| Compound | Symmetry | Case | experiment | Method | Result |
|---|---|---|---|---|---|
| LiTiO2 | I41/amd | (001) surface, 8.4 Å film | - | r²SCAN+rVV10 | electronic DOS in a window of about ±0.2 eV centered on the Fermi energy 0.230 states/eV per atom |
| WSSe | P-3m1, trigonal | isolated sheet, 2L | WSSe (P3m1): optical gap = 1.89 eV (film, 1 layer, 4 K, reflectance contrast and photoluminescence) | vdW-DF-cx | calculated energy band gap 1.35 eV |